Calculated properties

Sn4Co6YLa in P6/mmm
functional: DFT-LDA
remark: doubtful
density of states within about 0.4 eV of the Fermi level: 0.901 states/eV per atom

MoTi3N2 in Imm2, +0.75% uniaxial strain parallel to [010]
functional: GGA-PBEsol
density of states within about 0.2 eV of the Fermi level: 0.716 states/eV per atom
energy relative to the unstrained cell: 0.656 meV/atom
uniaxial stress, positive in tension: 2.199 GPa

TiCdCl6, two-dimensional structure, both in-plane lattice constants changed by +0.8%
functional: HSE
electron affinity: 5.38 eV

rock-salt VC
functional: LDA (VWN)
density of states within about 0.2 eV of the Fermi level: 0.570 states/eV per atom
mean Fermi velocity: 4.617 10⁵ m/s

SnO2 in I4/m
functional: GGA-PBE
lattice constant a: 10.81 Å
lattice constant c: 3.233 Å
density: 5.296 g/cm³
mean distance to the nearest neighbour: 2.085 Å
shortest distance from Sn to its first shell of neighbours: 2.075 Å
longest distance from Sn to its first shell of neighbours: 2.143 Å
expt.: SnO2 (P42/mnm): density = 6.99 g/cm³

L21 SnCoCu2
functional: DFT-LDA
magnetic moment: 0.20 μB/atom

WSi in Cmmm
functional: LAK
volume: 14.4 Å³/atom

VSrSb2 in I4/mmm
functional: optB88-vdW
remark: not the ground state
density of states within about 0.2 eV of the Fermi level: 0.664 states/eV per atom
spin polarisation near the Fermi level: -19.63 %
largest spin moment on one atom: 0.448 μB

WReSe4 in P-6m2
functional: PBE+D3(BJ)
lattice constant a: 3.261 Å
lattice constant c: 12.69 Å
density: 9.747 g/cm³
mean distance to the nearest neighbour: 2.528 Å

NaOH in Pbcm, +1.5% biaxial strain parallel to (010)
functional: GGA-PBEsol
volume: 9.7 Å³/atom
expt.: unstrained NaOH (P21/m): volume = 10.98 Å³/atom (diffraction)

hcp Cu in P63/mmc
functional: GGA-PBE
remark: doubtful: it includes the strain energy of another functional's geometry
energy relative to the bcc structure: -31.06 meV/atom

InCu7O4 in C2/m
functional: r²SCAN
volume: 14.2 Å³/atom

Co2Li in P63/mmc, without spin polarization
functional: GGA-PBEsol
theoretical band gap: 0.00 eV

orthorhombic Ba2SiO4, at 3 GPa
functional: GGA-PBEsol
lattice constant a: 7.405 Å
lattice constant b: 5.676 Å
lattice constant c: 10.04 Å
density: 5.771 g/cm³
mean distance to the nearest neighbour: 1.917 Å
shortest distance from O to its first shell of neighbours: 1.633 Å
expt.: Ba2SiO4 (Pnma): a = 7.507, b = 5.811, c = 10.22 Å (powder XRD, on the paper's own axes); Ba2SiO4 (Pnma) at ambient pressure: density = 5.4 g/cm³

Al6Ti2Ta in C222, at 5 GPa
functional: GGA-PBEsol
theoretical band gap: 0.00 eV

rutile VO2 in P42/mnm, -2% uniaxial strain along [100]
functional: GGA-PBEsol
volume: 9.6 Å³/atom
expt.: unstrained VO2 (P42/mnm): volume = 9.77 Å³/atom (diffraction)

BaSe in Fm-3m, on the lattice of BaS
functional: MACE-MPA-0+D3(BJ) (machine-learned potential)
bulk modulus: 60 GPa
expt.: BaSe (Fm-3m): bulk modulus = 43 GPa (high-pressure x-ray diffraction)

ordered Si2.5Ge0.5N4 in Pm, -2.4% biaxial strain parallel to (100)
functional: mBJ
electron effective mass: 0.49 m_e

perovskite LuLaO3
functional: GGA-PBE
density: 8.179 g/cm³
mean distance to the nearest neighbour: 2.240 Å
lattice constant a: 6.008 Å
lattice constant b: 8.399 Å
lattice constant c: 5.824 Å
mean distance from the Lu site to its 6 nearest neighbours: 2.215 Å

alpha-AlF3 in R-3c
functional: PBE0
theoretical band gap: 10.71 eV
expt.: band gap = 11.0 eV (approximate value)

GaInPSb in R3m
functional: PET-OMat-S (machine-learned potential)
remark: without LO-TO splitting
highest zone-center phonon: 315 cm-1

GaSc2YN4 in Cm, at 4 GPa
functional: GGA-PBEsol
hole mass (harmonic mean over directions): 0.498 m_e

CrAl5 in R-3c
functional: GGA-PBE
volume: 14.8 Å³/atom

TiO2 (anatase), +2.4% biaxial (001) strain at constant perpendicular cell length
functional: MACE-MPA-0 (machine-learned potential)
energy relative to the unstrained cell: 17.80 meV/atom
mean in-plane stress, positive in tension: 9.446 GPa

CsLi3S2 in P-3m1
functional: GGA-PBE
formation energy: -1.04 eV/atom

ordered AlP0.8As0.2 in I-4, -3% biaxial strain parallel to (001)
functional: GGA-PBEsol
strain normal to the (001) plane: 2.988 %

YSc4N5 in R-3m
functional: PET-OMAD-S (machine-learned potential)
formation energy: -2.02 eV/atom

V2BiTaLi4O12 in R3, +2.4% biaxial strain parallel to (0001)
functional: MACE-MPA-0 (machine-learned potential)
energy relative to the unstrained cell: 7.100 meV/atom
mean in-plane stress, positive in tension: 4.296 GPa

MnNa4N2S in P4/mmm, at 3 GPa
functional: r²SCAN
change in volume: -4.545 %

CoAl3 in Pm-3m, +2.4% uniaxial strain along [111]
functional: DFT-LDA
remark: doubtful
mean Fermi velocity: 5.432 10⁵ m/s

ordered MoSe0.5Te1.5, two-dimensional structure
functional: r²SCAN
remark: doubtful
electron affinity: 4.05 eV

TlTi3N in Pm-3m
functional: PET-OMat-S (machine-learned potential)
longitudinal speed of sound in a polycrystal: 4.816 km/s
transverse speed of sound in a polycrystal: 2.143 km/s
elastic Debye temperature: 292.2 K